First-principles data

Task: estimate the PBEsol result for Cu₁₃Ge₂ (P1̄).
Answer: volume 11.8 Å³ per atom

Q: What does r²SCAN+rVV10 give for Ga (Cmce)?
A: The volume is 18.9 Å³ per atom.
In the lab, Ga (Cmce) shows a volume of 19.47 Å³/atom (diffraction).